Q: What does r²SCAN+rVV10 give for a sheet of tungsten disulphide (WS2) (bilayer, one layer rotated by 180°, S directly above S)?
A: The IP is 5.68 eV.

Q: What does revPBE give for Si3CSn2 (Cm)?
A: The average volume per atom is 20.6 A^3/atom.

Task: estimate the PBE+SOC result for bcc niobium metal.
Answer: average volume per atom 18.1 A^3/atom
In the lab, it shows a volume of 18.56 Å³/atom (diffraction).

Q: What does PBEsol give for PbSnSeTe (P4/mmm)?
A: The formation energy from the elements is -0.36 eV/atom.

Q: What does rVV10 give for a sheet of LuTlPI (two layers, turned 180°, Tl over I) (remark: doubtful)?
A: The IP is 5.45 eV.

Q: What does BLYP give for La2MnCoGe2 (P-4m2) (remark: doubtful: it includes the strain energy of another functional's geometry)?
A: The formation energy from the elements is -0.36 eV/atom.

Task: estimate the PBE result for LiMg (P-3m1) (4 + 4 superlattice).
Answer: average volume per atom 21.5 A^3/atom

Q: What does LDA give for zincblende aluminium phosphide (F-43m)?
A: The formation energy from the elements is -0.61 eV/atom.
Experimentally, it has a formation enthalpy of -39.8 kcal/mol (298 K).